{"compound": "PtN2", "space_group": "Pa-3", "method": "LAK", "electron effective mass [electron masses]": 0.61}
{"compound": "Fe2Pt3Mn2", "space_group": "C2/m, no. 12", "method": "r²SCAN", "remark": "not the ground state", "volume [Å³ per atom]": 14.4}
{"compound": "Rb2LaReN4", "space_group": "I-4, no. 82", "system": "at 1 GPa", "method": "HSE", "theoretical band gap [eV]": 2.92}
{"compound": "Ga2Al4P5As", "space_group": "P3m1, no. 156", "system": "-4.5% biaxial strain parallel to (0001), zero out-of-plane strain", "method": "GFN1-xTB (tight binding)", "energy relative to the unstrained cell [meV/atom]": 52.22, "mean in-plane stress, positive in tension [GPa]": -9.656}
{"compound": "Lu2ZnGe2", "space_group": "Immm, no. 71", "method": "MACE-MPA-0 (machine-learned potential)", "bulk modulus [GPa]": 84}
{"compound": "Nb5Ga2C3", "space_group": "R-3m, no. 166", "method": "SG4", "density of states within about 0.2 eV of the Fermi level [states/eV per atom]": 0.327}
{"compound": "Ni3Mo2Al", "space_group": "P4/mmm", "method": "LDA", "density of states within about 0.2 eV of the Fermi level [states/eV per atom]": 0.825}
{"compound": "BaIrF6", "space_group": "R-3m", "method": "GGA-PBEsol", "volume [Å³ per atom]": 14.5, "observed": "BaIrF6 (R-3): volume = 14.38 Å³/atom (293 K, diffraction)"}
{"compound": "BeZn3Se4", "space_group": "P-43m", "method": "DD-r2SCANH", "theoretical band gap [eV]": 3.38}
{"compound": "C6H8FNO2", "space_group": "P41, no. 76", "method": "LDA", "remark": "doubtful: it includes the strain energy of another functional's geometry", "formation energy [eV per atom]": -0.42}
{"compound": "Nb7Cu", "space_group": "I4/mmm", "method": "PET-OMat-S (machine-learned potential)", "volume [Å³ per atom]": 17.7}
{"compound": "Cs2Rb2TeSe", "space_group": "P21/m, no. 11", "method": "MACE-MPA-0+D3(BJ) (machine-learned potential)", "shear modulus (Hill average) [GPa]": 6.74, "Young's modulus (Hill average) [GPa]": 17.81, "highest zone-centre vibration of the computed cell [cm⁻¹]": 99.40, "energy relative to the Imma order [meV/atom]": 0.625, "Poisson's ratio (Hill average)": 0.322, "longitudinal speed of sound in a polycrystal [km/s]": 2.663}
{"compound": "W4Se5O3", "space_group": "Cm, no. 8", "method": "HSEsol", "theoretical smallest direct gap [eV]": 1.643}
{"compound": "CoNi4", "space_group": "I4/m, no. 87", "method": "MACE-MPA-0 (machine-learned potential)", "lowest optical phonon at the zone centre (negative if imaginary) [cm⁻¹]": 179.5}
{"compound": "L10 NiFe", "space_group": "P4/mmm, no. 123", "system": "+2.25% [001]/[110] shear strain", "method": "LDA", "density of states within about 0.2 eV of the Fermi level [states/eV per atom]": 0.745, "mean Fermi velocity [10⁵ m/s]": 3.905, "spin polarisation near the Fermi level [%]": -11.55, "largest spin moment on one atom [μB]": 2.390, "observed": "unstrained Fe0.5Ni0.5 (alloy, Fm-3m): ordered moment = 2.54 μB (single crystal, for Fe, 300 K, disordered, neutron scattering)"}
{"compound": "C4H12Cl2PtS2", "space_group": "P21/c, no. 14", "system": "at 1 GPa", "method": "r2SCAN+D3(BJ)", "volume [Å³ per atom]": 10.6}
{"compound": "Ta3Pt2", "space_group": "I4/mmm", "method": "MACE-MPA-0 (machine-learned potential)", "remark": "without LO-TO splitting", "highest zone-center phonon [cm⁻¹]": 125}
{"compound": "Ta2MoSi2C5", "space_group": "P3m1, no. 156", "system": "P3m1 ordering, 36% unlike pairs", "method": "r²SCAN", "formation energy [eV per atom]": 0.03}
{"compound": "Cd3Hg3S2Te4", "space_group": "P3m1", "method": "GGA-PBEsol", "bulk modulus [GPa]": 45}
{"compound": "SnPtS4", "space_group": "P3m1", "method": "PET-OMAD-S+D3(BJ) (machine-learned potential)", "remark": "doubtful: it relaxed to a cell whose proportions differ from the given one's by over 8%", "volume [Å³ per atom]": 18.9}
{"compound": "Sc4RhAu2Ga", "space_group": "R-3m, no. 166", "method": "PET-MAD-S 1.6 (machine-learned potential)", "volume [Å³ per atom]": 18.6}
{"compound": "Mg4SSe2Te", "space_group": "Aem2", "method": "N12", "extinction coefficient at 193 nm": 1.889, "long-wavelength refractive index (mean over directions)": 2.180}
{"compound": "ZrPt2Se6", "space_group": "C2/m, no. 12", "method": "r²SCAN", "remark": "doubtful: it includes the strain energy of another functional's geometry", "formation energy [eV per atom]": -0.78}
{"compound": "NbMo2O6", "space_group": "P42/mnm", "method": "mBEEF", "density of states within about 0.4 eV of the Fermi level [states/eV per atom]": 0.338}
{"compound": "Nb3TiSi2Sn2", "space_group": "P3m1", "method": "GGA-PBEsol", "volume [Å³ per atom]": 18.6}
{"compound": "B2 MgY", "method": "LDA", "bulk modulus [GPa]": 46, "observed": "bulk modulus = 42 GPa (Voigt average from measured stiffnesses)"}
{"compound": "ZnS", "space_group": "P63/mmc", "method": "HSE12", "onset of strong absorption (10 per μm) [eV]": 4.529, "reflectance at 589 nm [%]": 13.52, "refractive index at 589 nm": 2.163, "extinction coefficient at 589 nm": 0.000, "refractive index at 193 nm": 2.896, "extinction coefficient at 193 nm": 1.205, "observed": "ZnS (phase not stated): refractive index = 2.356 (Ag-activated)"}
{"compound": "NaInSnTe4", "space_group": "I-4", "method": "LDA", "remark": "doubtful: it includes the strain energy of another functional's geometry", "formation energy [eV per atom]": -0.30}
{"compound": "KAgGe2H6", "space_group": "Pm, no. 6", "method": "PET-OMat-S (machine-learned potential)", "shear modulus (Hill average) [GPa]": 3.37, "Young's modulus (Hill average) [GPa]": 8.74, "Poisson's ratio (Hill average)": 0.298, "longitudinal speed of sound in a polycrystal [km/s]": 2.109, "transverse speed of sound in a polycrystal [km/s]": 1.131, "elastic Debye temperature [K]": 141.4}
{"compound": "La2Ni2In", "space_group": "P4/mbm, no. 127", "system": "+3.6% biaxial strain parallel to (100), zero out-of-plane strain", "method": "MACE-MPA-0 (machine-learned potential)", "energy relative to the unstrained cell [meV/atom]": 21.76, "mean in-plane stress, positive in tension [GPa]": 3.994}
{"compound": "C4H9PO4S", "space_group": "Pc", "method": "LDA", "theoretical band gap [eV]": 3.86}
{"compound": "beta-As2Te3", "space_group": "R-3m", "system": "+0.75% biaxial strain in the (0001) plane", "method": "HSE06+D3", "strain normal to the (0001) plane [%]": -0.952}